Computed values

BaRuRhP₂ (I4̄m2) was studied in DFT (PBEsol), where its computed band gap equals 0.00 eV.
Within HSE06 hybrid DFT, a (10-10) film of GdPt2In (about 8 Å thick, with La for the outermost Gd) is found to have a computed band gap of 0.00 eV.
Within HSE06 hybrid DFT, a Cs₂RbScF₆(110) slab (Fm3̄m) (13.2 Å film) is found to have a computed band gap of 7.22 eV.
a Rb₅ClI₄(100) slab (Immm) (10.0 Å film) was studied in rMS-RPBEl, where its computed band gap equals 4.14 eV.
Within HISS, the (10-10) surface of Cs3F2Cl (P-3m1) (15.2 Å film) is found to have a computed band gap of 5.94 eV.
The (001) surface of YbNi4P2 (P42/mnm) (3.5 Å film) was studied in HSE06 hybrid DFT, where its computed band gap equals 0.00 eV. Experimentally, bulk YbNi4P2 (P42/mnm) has a band gap of 0 eV (a metal, no gap).
a SrMg₂As₂(101̄1) slab (P3̄m1) (13.5 Å film) was studied in HISS, where its computed band gap equals 2.36 eV.
The (010) surface of Ta5W (Cmmm) (13.8 Å film) was studied in HSE06 hybrid DFT, where its computed band gap equals 0.00 eV.